First-principles data

compound	space group	system	experiment	functional	remark	result
GaAlAsP	R3m	-	-	r2SCAN+rVV10	-	rigidity modulus 50 GPa; Young's modulus of elasticity 124 GPa
RhSbSe	P2₁3	(110) facet	-	r2SCAN+rVV10	-	surface energy 1.52 J/m2
BiMgSe₂I	C2/m	-	-	r2SCAN	-	rigidity modulus 20 GPa; Young's modulus of elasticity 50 GPa
DyCoSi₂	Cmcm	-	-	RPBE	-	RPBE-calculated hydrogen adsorption energy ΔE_H* -0.32 eV
Ta₃In	Pm3̄n	-	-	r2SCAN	-	formation energy per atom 0.07 eV per atom
CsGaS₂-mC16	-	-	-	r2SCAN	-	density 3.50 g/cm3; energy above the convex hull of competing phases 13 meV/atom; cohesive energy E_c 3.59 eV per atom
Sc₃GaN	Pm3̄m	-	-	r2SCAN	-	compression modulus 119 GPa
KSnAs	P6₃mc	-	band gap 0.65 eV (powder, diffuse reflectance)	HSE06	-	calculated smallest direct band-gap energy E_g,dir 0.83 eV; calculated band gap including spin-orbit coupling 0.76 eV
Ta₂GaC MAX phase	-	(0001) facet	-	r2SCAN	on the Ta side of (0001), next to Ta	energy barrier for H₂O dissociation from the molecularly adsorbed state (r²SCAN) 0.35 eV; DFT-r2SCAN energy of side-by-side H₂O dissociation products -2.83 eV; E_TS(H₂O dissociation, r²SCAN) -0.416 eV
orthorhombic PdSn	-	-	-	r2SCAN	-	density 9.60 g/cm3; energy above the convex hull of competing phases -45 meV/atom; cohesive energy E_c 4.19 eV per atom; DOS at the Fermi level 0.25 per eV per atom
Hf₃ZnN	Cmcm	-	-	r2SCAN	-	magnetic moment per atom 0.00 μ_B/atom
V5CAs3	P63/mcm	-	-	r2SCAN	-	volume per atom 12.8 Å3/atom
HfGeTe	P4/nmm	-	density 9.88 g/cm³ (tetragonal, X-ray density)	PBEsol	-	density 10.12 g/cm3; energy above the convex hull of competing phases -55 meV/atom; DOS at the Fermi level 0.16 per eV per atom
In2Ta3Se6	P-6m2	-	-	r2SCAN+rVV10	-	magnetic moment per atom 0.00 μ_B/atom
Hg₂Cd₂ZnTe₅	I4̄m2	(001) facet	-	r2SCAN	may be polar	surface energy 0.93 J/m2
ScSiO	P4/nmm	-	-	r2SCAN	-	compression modulus 115 GPa